* ordered PbS0.75Se0.25 [Pmmm, no. 47]: TASK calculated widest DOS gap near the Fermi level EF 1.362 eV, calculated energy gap between occupied and unoccupied states 1.362 eV
* Al4NP2As [Cm], neutral N-on-As antisite, 32-atom cell: PBE0 calculated widest DOS gap near the Fermi level EF 1.637 eV, calculated energy gap between occupied and unoccupied states 1.637 eV
* Pb3TiSn2O9 (lead titanium tin oxide) [P3m1, no. 156]: HSEsol calculated widest DOS gap near the Fermi level EF 3.787 eV, calculated energy gap between occupied and unoccupied states 3.787 eV
* tetragonal InTe: HSE (remark: doubtful) calculated widest DOS gap near the Fermi level EF 0.329 eV, calculated energy gap between occupied and unoccupied states 0.329 eV; vs experiment: band gap 0.4 eV (tetragonal TlSe-type, 77 K, scanning tunnelling spectroscopy)
* AlLiO6Si2 [C222, no. 21], germanium dopant on an aluminum site (Ge_Al), 1 in 4: HSE calculated widest DOS gap near the Fermi level EF 3.997 eV, calculated energy gap between occupied and unoccupied states 1.434 eV, total magnetization of the cell 1 Bohr magnetons, largest local magnetic moment (spin contribution) 0.299 Bohr magnetons
* ordered TiCl1.5Br1.5 [P-62m, no. 189]: HSE06+D3(BJ) (remark: doubtful) calculated widest DOS gap near the Fermi level EF 1.636 eV
* MgTiTa2O8 [C2], neutral O vacancy (next to 1 Ta and 1 Ti), 24-atom cell: DD-r2SCANH calculated widest DOS gap near the Fermi level EF 2.941 eV, calculated energy gap between occupied and unoccupied states 1.771 eV
* M'-GdO4Ta, molybdenum dopant on a tantalum site (Mo_Ta), 25% Mo: r²SCAN calculated widest DOS gap near the Fermi level EF 2.269 eV, calculated energy gap between occupied and unoccupied states 0.637 eV
* CoBiAsO5 [P-1], neutral O vacancy (site 1 of 5), 32-atom cell: B1WC calculated widest DOS gap near the Fermi level EF 3.026 eV, calculated energy gap between occupied and unoccupied states 3.026 eV, total magnetization of the cell 12 Bohr magnetons, largest local magnetic moment (spin contribution) 2.694 Bohr magnetons
* ZnWO4 (zinc tungsten oxide) [P2/c, no. 13], phosphorus dopant on a zinc site (P_Zn), 1 in 8: HSE calculated widest DOS gap near the Fermi level EF 2.023 eV, calculated energy gap between occupied and unoccupied states 1.617 eV, total magnetization of the cell 1 Bohr magnetons
* Ba2LaRuO6 [P-1]: B1WC (remark: not the ground state) calculated widest DOS gap near the Fermi level EF 1.906 eV, calculated energy gap between occupied and unoccupied states 1.906 eV, largest local magnetic moment (spin contribution) 2.110 Bohr magnetons; vs experiment: ordered moment 1.96 μB (powder, for Ru, neutron diffraction)
* As5B6Sb [Pm, no. 6], silicon dopant on a boron site (Si_B) (site 6 of 6), 1 in 24: HSE calculated widest DOS gap near the Fermi level EF 1.400 eV, calculated energy gap between occupied and unoccupied states 0.000 eV